- CsH2PO4 in P21/m: BEEF-vdW isotropic shear modulus 8.71 GPa, isotropic Young's modulus 22.8 GPa, isotropic Poisson's ratio 0.308, elastic constant C11 59.9 GPa, elastic constant C12 8.7 GPa, elastic constant C13 9.1 GPa
- zinc aluminate spinel: optB86b-vdW lattice constant a 8.127 Å [lab value: a = 8.1 Å (H1_1 (spinel type), diffraction)]
- orthorhombic lithium gallium sulfide in Pna21: r2SCANh lattice constant a 6.539 Å, lattice constant b 7.870 Å, lattice constant c 6.229 Å [lab value: a = 6.513, b = 7.863, c = 6.218 Å (orthorhombic Pna21, single crystal, X-ray diffraction, on the paper's own axes)]
- hexagonal W5B21 in P63/m: B3LYP formation energy -0.18 eV/atom
- AlMnCu2 Heusler alloy: revPBE+D3 volume 12.2 Å³/atom [lab value: volume = 13.17 Å³/atom (diffraction)]
- rocksalt chromium mononitride: HSEsol spin moment of Cr 2.39 μB [lab value: ordered moment = 2.4 μB (for Cr, in the orthorhombic phase below the Néel point, by neutron diffraction)]
- cubic KTO in Pm-3m: HSE06 lattice constant a 3.982 Å [lab value: a = 3.989 Å (perovskite)]
- rocksalt holmium mononitride, using the r²SCAN-relaxed structure: PBE0 (remark: 4f levels left out) calculated least direct gap 2.00 eV [lab value: HoN (Fm-3m): smallest direct gap = 1.48 eV (film, optical spectroscopy)]
- tetragonal Hg2Pt in P4/mmm: RPBE lattice constant a 4.901 Å, lattice constant c 2.994 Å [lab value: a = 4.687, c = 2.913 Å (diffraction)]
- rutile magnesium fluoride in P42/mnm: SCAN elastic constant C33 217 GPa, elastic constant C44 58.9 GPa, elastic constant C66 106 GPa [lab value: C33 = 205.3 GPa (298 K, ultrasonic pulse superposition), C44 = 56.5 GPa (single crystal), C66 = 97.8 GPa (single crystal, 298 K, ultrasonic pulse)]
- pyrite-type platinum diarsenide: HSE06 Debye temperature 394 K [lab value: Debye temperature = 325 K (approximate)]
- ilmenite-type nickel(II) titanate, using the r²SCAN-relaxed structure: HSE06 (remark: on the structure from r²SCAN, of the electrons alone, at long wavelengths) refractive index 2.27, birefringence 0.154
- Sm2Mn3Sb4S12 in C2/m: revPBE+D3 (remark: D3 may have made this false) volume 20.3 Å³/atom [lab value: volume = 22.05 Å³/atom (293 K, diffraction)]
- Ti2Ga in P63/mmc: BEEF-vdW, with its ensemble's spread formation energy -0.38 eV/atom [lab value: formation enthalpy = -117 kJ/mol (powder, 298 K, direct synthesis calorimetry)]
- Ir3Ge7-type molybdenum antimonide: revPBE+D3 volume 21.2 Å³/atom
- defect chalcopyrite ZnGa2Se4 in I-4: HSE06+D3 calculated band gap 2.65 eV [lab value: band gap = 2.47 eV (powder, 295 K, diffuse reflectance)]
- NaCl-type sodium bromide: PBEsol (remark: without LO-TO splitting) highest zone-center phonon 136 cm-1 [lab value: NaBr (Fm-3m): highest zone-centre phonon = 135 cm⁻¹ (film, far-infrared transmission)]
- monoclinic VNaSi2O6 in C2/c: r2SCAN+D4 volume 10.6 Å³/atom [lab value: volume = 10.67 Å³/atom (296 K, diffraction)]
- tetragonal barium peroxide: BLYP lattice constant a 3.893 Å, lattice constant c 7.046 Å [lab value: a = 3.79 Å (C11)]
- orthorhombic Sn3HgCs2S8 in P212121: r2SCAN formation energy -0.74 eV/atom
- LaSbS2Br2 in P21/c: PBE0 calculated least direct gap 3.90 eV
- α-dibismuth trimolybdenum dodecaoxide: r2SCAN+rVV10 calculated least direct gap 2.79 eV [lab value: band gap = 2.88 eV]
- antifluorite sodium telluride: r2SCANh formation energy -1.16 eV/atom [lab value: formation enthalpy = -84 kcal/mol (298 K)]
- rhombohedral Sn2LiAs2 in R-3m: HSEsol lattice constant a 3.942 Å, lattice constant c 25.609 Å